Calculated properties

When a (311)-oriented VMo surface (space group Fd3̄m, no. 227) (film thickness 11.0 Å) is calculated with HSE06, the D(E) averaged from about 0.2 eV below to about 0.2 eV above EF is 0.570 states/eV per atom. When a (100)-oriented IrPdGe₂ surface (space group Pmn2₁, no. 31) (film thickness 5.4 Å) is calculated with r2SCAN, the D(E) averaged from about 0.2 eV below to about 0.2 eV above EF is 0.387 states/eV per atom. When a (100)-oriented Ti₃Ru₄Al surface (space group I4/mmm, no. 139) (film thickness 8.6 Å) is calculated with HSE06, the D(E) averaged from about 0.2 eV below to about 0.2 eV above EF is 0.405 states/eV per atom. We ran vdW-DF on CoPt3 (space group Pmmm) and found that its D(E) averaged from about 0.2 eV below to about 0.2 eV above EF is 1.189 states/eV per atom, its Fermi velocity averaged over the Fermi surface is 3.296 10⁵ m/s, its degree of spin polarisation around EF is -26.51 % and its maximum atom-resolved spin moment is 1.957 μ_B. Measurements on CoPt3 (Pm-3m) find an ordered moment of 1.64 μB (for Co, polarized neutron diffraction). When Zr₃Co₂Cu₃ (space group P6̄2m, no. 189) is calculated with PBEsol, the D(E) averaged from about 0.2 eV below to about 0.2 eV above EF is 0.965 states/eV per atom, the Voigt–Reuss–Hill shear modulus is 48.52 GPa, the Young's modulus (Voigt–Reuss–Hill average) is 130.9 GPa, the elastic tensor component C11 is 199.9 GPa, the elastic tensor component C12 is 99.79 GPa and the elastic tensor component C13 is 128.5 GPa. When a (110)-oriented RuIrCuAl surface (space group P4mm, no. 99) (film thickness 4.0 Å) is calculated with r2SCAN, the D(E) averaged from about 0.2 eV below to about 0.2 eV above EF is 1.098 states/eV per atom. We ran r2SCAN+SOC on a (100)-oriented LaRuPdSi₂ surface (space group I4̄m2, no. 119) (film thickness 8.2 Å) (remark: doubtful) and found that its D(E) averaged from about 0.2 eV below to about 0.2 eV above EF is 0.509 states/eV per atom. We ran PBEsol on a (0001)-oriented BaMg₃ surface (space group P6₃/mmc, no. 194) (film thickness 8.1 Å) (remark: doubtful) and found that its D(E) averaged from about 0.2 eV below to about 0.2 eV above EF is 1.103 states/eV per atom.